When intermetallic TaNbCo4 (P-6m2, hexagonal) ((0001) in-plane biaxial strain of +1.2%) is calculated with SevenNet-0 (machine-learned potential), the total energy per atom referenced to zero strain is 3.310 meV per atom and the direction-averaged in-plane stress σ_ip (positive for tension) is 3.382 GPa. When C1 Si1 (P3m1, trigonal) (uniaxial [0001] strain of +1%) is calculated with PBEsol, the cell length a is 3.077 Å, the lattice parameter c is 12.73 Å, the mass density is 3.189 g/cm^3, the ⟨d_NN⟩ is 1.889 Å, the shortest center-to-vertex distance in the C coordination polyhedron is 1.888 Å and the maximum distance from C to its first-shell neighbors is 1.908 Å. Experiment gives unstrained C1 Si1 (phase not stated) a density of 3.2 g/cm³ (fiber). We ran r2SCAN+D3(BJ) on the tantalum molybdenum rhenium sulfide TaMo2ReS8 (Pmm2, orthorhombic) and found that its cell length a is 3.182 Å, its lattice parameter b is 12.36 Å, its lattice parameter c is 5.512 Å, its mass density is 6.247 g/cm^3, its ⟨d_NN⟩ is 2.400 Å and its shortest center-to-vertex distance in the S coordination polyhedron is 2.391 Å. When WC-type NbN (P-6m2, hexagonal) is calculated with PBE, the density of states within about 0.2 eV of the Fermi energy is 0.114 states/eV per atom and the relative energy (rocksalt phase = 0) is -174.2 meV per atom. We ran revPBE on the potassium lead copper bromide K2PbCuBr6 (Fm-3m, cubic) (remark: doubtful) and found that its density of states within about 0.2 eV of the Fermi energy is 0.260 states/eV per atom. When Ba2SrTi3O9 (P4/mmm) (-1% uniaxial strain along [001]) is calculated with r2SCAN, the total energy per atom referenced to zero strain is 1.077 meV per atom and the applied uniaxial stress (σ > 0 for tension) is -2.809 GPa. We ran HSE06 on C5 Ge1 (P3m1, trigonal) ((0001) in-plane biaxial strain of +2.4%) (remark: doubtful: the k-points may have missed a band edge, or a crossing of bands) and found that its calculated E_gap is 2.36 eV. We ran PBE on Ge2 Pd1 Pt3 Si2 (Pm, monoclinic) (+1.5% (010) biaxial strain, out-of-plane dimension fixed) and found that its density of states within about 0.2 eV of the Fermi energy is 0.281 states/eV per atom. When alpha-PbO2-type SnO2 (Pbcn, orthorhombic) is calculated with r2SCAN+rVV10, the electron effective mass m* is 0.21 m_e. In experiments on SnO2 (P42/mnm), the electron mass is 0.3 m_e (density-of-states). When the hafnium zirconium arsenide HfZrAs4 (Pmn2_1, orthorhombic) ((100) in-plane biaxial strain of +3%) is calculated with PBE, the calculated E_gap is 0.00 eV. We ran PBE on Ge1 O8 Sn2 Ti1 (Cmm2, orthorhombic) (in the unit cell of HfSn2GeO8) (remark: doubtful) and found that its electron effective mass m* is 0.28 m_e. We ran LDA (VWN) on Al2 Mg1 O6 Si1 (P-3m1, trigonal) ((0001) in-plane biaxial strain of -3%) and found that its calculated E_gap is 2.35 eV. We ran PBEsol on intermetallic InAlBi2 (R-3m, rhombohedral) and found that its wavenumber of the lowest-lying optical phonon at the Brillouin zone centre (negative if imaginary) is 55.19 cm⁻¹. When LaNi2Si3 (P6/mmm) is calculated with PET-OMAD-S (machine-learned potential), the V/N is 14.6 Å^3/atom. When 2H-CuAlO2 (P6_3/mmc, hexagonal) is calculated with r2SCAN, the ε(0) is 9.0. As measured, CuAlO2 (R-3m) has a static permittivity of 5.5 (single crystal, along c, polarized infrared reflectance). We ran PBE+D3(BJ) on the tantalum rhenium sulfide TaReS4 (P-6m2, hexagonal) and found that its density of states within about 0.2 eV of the Fermi energy is 0.689 states/eV per atom, its spin polarization P close to the Fermi level is 9.62 % and its maximum spin magnetic moment on a single atom is 0.263 μB.